Formula; Symmetry; System; Functional; Remark; Result; experimental value
tetragonal LaYAl2O6; I-42m, No. 121; -3% uniaxial strain along [001]; DFT-PBEsol; -; electron effective mass m* 0.62 m_e; -
tetragonal TlGaTe2; I4/mcm, No. 140; -; DFT-PBE; -; atomic volume 32.2 Å³ per atom; volume = 30.48 Å³/atom (diffraction)
NbWS4; Cm; +2.4% biaxial strain in the (100) plane, other dimensions held; r2SCAN+rVV10; -; calculated energy band gap 0.00 eV; -
rhombohedral ordered CoGe0.25Si0.75; R3, No. 146; -; LAK; doubtful: it includes the strain energy of another functional's geometry; E_form -0.13 eV atom⁻¹; -
hexagonal Mg2Co2Cd3; P63/mmc, No. 194; -; DFT-PBE; -; maximum local spin moment 1.540 μB; -
CaNi3Ti4O12; Im-3; -; DFT-r2SCAN; -; maximum local spin moment 1.660 μB; -
orthorhombic Hf3VO8; Pmmm, No. 47; -; rSCAN; -; net spin moment 0.08 Bohr magnetons per atom; -
Cd4As2Se; P-6m2; -; rVV10; -; calculated energy band gap 0.00 eV; -
orthorhombic HfTiV2O8; Cmm2, No. 35; -; DFT-PBEsol; -; "N(E) within ~0.4 eV of EF 0.369 states/eV per atom; spin polarization around the Fermi energy 89.68 %; maximum local spin moment 1.009 μB"; -
Al2B2N2AsP; P-6m2; +2.4% shear strain between [11-20] and [0001]; PBE+D3(BJ); -; "E(ε) − E(0) 0.240 meV atom⁻¹; shear component of the stress tensor 0.222 GPa"; -
orthorhombic PbZnO2; Pmma, No. 51; -; DFT (LDA); -; calculated energy band gap 0.71 eV; -
cubic perovskite KZnF3; Pm-3m, No. 221; -; DFT-HSE06; -; calculated energy band gap 6.09 eV; -
hexagonal ZrTaNb2N4; P-6m2, No. 187; -3% uniaxial strain along [0001]; rev-vdW-DF2; -; "N(E) within ~0.2 eV of EF 0.255 states/eV per atom; E(ε) − E(0) 17.88 meV atom⁻¹; uniaxial stress (tension positive) -16.91 GPa"; -
monoclinic CdMnTe2; Cm, No. 8; -; PW91; -; maximum local spin moment 4.087 μB; -
monoclinic Na2GaAlO4; C2/m, No. 12; -; SevenNet-l3i5 (machine-learned potential); -; E_form -2.17 eV atom⁻¹; -
bcc Ba; -; -; DFT (LDA); -; bulk modulus K 12 GPa; bulk modulus = 10.3 GPa (bcc)